DFT results

We ran r2SCAN on HoAl3(BO3)4 (space group R32) and found that its piezoelectric d coefficient for hydrostatic loading is 0.0 pC/N, its highest piezoelectric charge constant in shear is 12.3 pC/N and its largest squared coupling factor of the thickness-shear mode is 10.6 %.

When CaLi2SiO4 (space group Cm) is calculated with PBEsol, the cell volume per atom is 10.5 Å3/atom. When CaLi2SiO4 (I-42m) is measured, the volume is 10.33 Å³/atom (diffraction).

When BaS (space group P6_3/mmc) is calculated with r2SCAN, the cell volume per atom is 32.6 Å3/atom. Experiment gives BaS (Fm-3m) a volume of 32.58 Å³/atom (diffraction).

We ran r2SCAN on KSbSe2 (space group R-3m) (remark: without LO-TO splitting) and found that its ω_max(Γ) is 182 1/cm.